| Crystal | Space group | Case | Method | Remark | Result | experiment |
|---|---|---|---|---|---|---|
| Al2In4ScYN8 | Fmm2, No. 42 | - | DFT (r2SCAN) | - | me* 0.15 m_e | - |
| Cd3SSeTe(11-20) | P3m1, No. 156 | d_slab = 4.4 Å | PET-MAD-S 1.6+D3(BJ) (machine-learned potential) | - | surface energy γ 0.37 J/m^2 | - |
| GaAl5Tl6S3Se9 | P31m, No. 157 | - | PBE+D4 | doubtful: it includes the strain energy of another functional's geometry | formation energy referenced to the P3m1 phases of Tl2Ga2SSe3 and Tl2Al2SSe3 -2.794 meV atom⁻¹ | - |
| 2H-TaS2 | P63/mmc, No. 194 | sheet, number of layers: 2 | AM05 | - | average DOS within approximately ±0.2 eV of the Fermi level 0.732 states/eV per atom | - |
| Sc2F3Br3 | R3, No. 146 | - | PBE+D3(BJ) | - | theoretical electronic band gap 3.03 eV | - |
| ordered ZnSe0.25S0.75 | P-43m, No. 215 | neutral S monovacancy, supercell of 32 atoms | DFT-LDA | - | theoretical widest band gap in the vicinity of the Fermi level 1.709 eV; theoretical electronic gap between occupied and empty levels 1.709 eV | - |
| CaV2O6 (calcium vanadium oxide) | C2/m, No. 12 | - | DFT (PBE) | - | a 10.80 angstrom; unit cell dimension b 3.656 angstrom; length of lattice vector c 7.246 angstrom | a = 10.063, b = 3.674, c = 7.04 Å (powder, synchrotron X-ray diffraction, on the paper's own axes) |
| In3NAs2 | I-4m2, No. 119 | - | DFT (r2SCAN) | - | volume 23.5 Å3/atom | - |
| Ag-Al compound AgAl | P-6m2, No. 187 | (11-20) facet, d_slab = 10.4 Å | PBE+D3(BJ) | doubtful: it includes the strain energy of another functional's geometry | surface energy γ 1.30 J/m^2 | - |
| HfSiO4 | P2/c, No. 13 | - | DFT (PBEsol) | - | mean nearest-neighbour (NN) distance of silicon for a coordination number of 6 1.826 angstrom | - |
| Sb4S3Se3 | Pm | As substituting for S (site 5 of 6), 1 in 12 | PBE+D3(BJ) | - | substitution energy 1.50 eV | - |
| ScB7N8 | Cm, No. 8 | neutral N monovacancy (site 5 of 8), relative to the pure elements, supercell of 48 atoms | rev-vdW-DF2 | - | formation enthalpy 5.49 eV | - |
| face-centered cubic Au(111) | - | d_slab = 14.1 Å | DFT (PBE) | - | average DOS within approximately ±0.2 eV of the Fermi level 0.292 states/eV per atom | - |
| Zn6Te4SSe | P-4m2, No. 115 | - | Stillinger-Weber (force field) | - | volume 26.0 Å3/atom | - |
| ordered CdS0.5Se0.5 | R3m, No. 160 | - | PET-OMAD-S+D3(BJ) (machine-learned potential) | - | formation energy per atom -0.57 eV/atom | - |
| HfSnSiGeO8 | I-4m2 | - | DFT (PBEsol) | - | compression modulus 211 GPa | - |
| ordered Cs0.5Rb0.5NaBeF4 | P3, No. 143 | - | PET-MAD-S 1.6 (machine-learned potential) | - | volume 16.9 Å3/atom | - |
| pilsenite (Bi4Te3) | R-3m, No. 166 | (11-20) facet, d_slab = 8.9 Å | DFT (PBE) | - | valence band maximum below the vacuum level 4.16 eV | - |
| SrYCoO4 (strontium yttrium cobalt oxide) | I4mm, No. 107 | (100) facet, d_slab = 5.5 Å | DFT (PBEsol) | - | average DOS within approximately ±0.2 eV of the Fermi level 0.536 states/eV per atom | - |
| Ge2Sb4Se3Te5 | - | sheet | DFT (PBEsol) | - | a 4.100 angstrom; unit cell dimension b 7.098 angstrom; vertical height h between the lowest and highest atoms 10.82 angstrom | - |
| ordered AlP0.25As0.5Sb0.25(010) | Cm, No. 8 | d_slab = 6.1 Å | DFT (PBEsol) | - | valence band maximum below the vacuum level 5.30 eV | - |
| Ba2YNbO6 | Fm-3m | (110) surface, 11.9 Å film | DFT (PBEsol) | - | EA 2.61 eV | - |
| ordered Hf0.75Zr0.25O2 | P1, No. 1 | P atom occupying an O lattice site (site 8 of 8), 1/16 substitution | MACE-MPA-0 (machine-learned potential) | - | substitution energy 8.28 eV | - |
| ordered AlP0.2As0.8(100) | I-4, No. 82 | d_slab = 13.4 Å | DFT (PBEsol) | - | theoretical Eg^dir 0.521 eV | - |
| W-Pt-Cu-Al compound W2PtCuAl8 | P4/mmm, No. 123 | neutral Pt-on-Al antisite defect, supercell of 24 atoms | DFT (r2SCAN) | - | average outward displacement of the defect's nearest neighbors -0.050 angstrom; maximum displacement of a host atom from its unrelaxed position 0.177 angstrom | - |
| hcp Cs | - | - | DFT-LDA | - | average DOS within approximately ±0.2 eV of the Fermi level 1.118 states/eV per atom; mean Fermi speed 5.338 10⁵ m/s | - |
| Fe4Co6MnPdNi4 | Fmmm | - | MACE-MPA-0 (machine-learned potential) | - | G_Hill 79.95 GPa; VRH-averaged elastic modulus E 206.1 GPa; maximum zone-centre phonon frequency ω_max of the modelled cell 260.7 cm^-1; formation energy referenced to the Pmmm phases of Fe2Co3MnNi2 and Fe2Co3PdNi2 8.471 meV atom⁻¹; Poisson's ratio from the Hill-averaged bulk and shear moduli 0.289; longitudinal wave speed cL in a polycrystal 5.574 km/s | - |
| InTe | R3m | sheet, 1 layer | r²SCAN+D3(BJ) | doubtful: it includes the strain energy of another functional's geometry | formation energy per atom -0.39 eV/atom | - |
| Ti2TaVSi8 (titanium tantalum vanadium silicide) | C222, No. 21 | - | WC | - | average DOS within approximately ±0.4 eV of the Fermi level 0.314 states/eV per atom | - |
| NbWS4 (niobium tungsten sulfide) | - | sheet | PW91 | - | theoretical electronic band gap 0.00 eV | - |
| In2BAs3(100) | Imm2, No. 44 | d_slab = 5.9 Å | DFT (PBEsol) | - | surface energy γ 0.54 J/m^2 | - |
| hcp Ti(11-20) | - | d_slab = 8.7 Å | DFT-LDA | - | work function φ 2.75 eV | Ti (P63/mmc): work function = 4.33 eV (clean surface in vacuum) |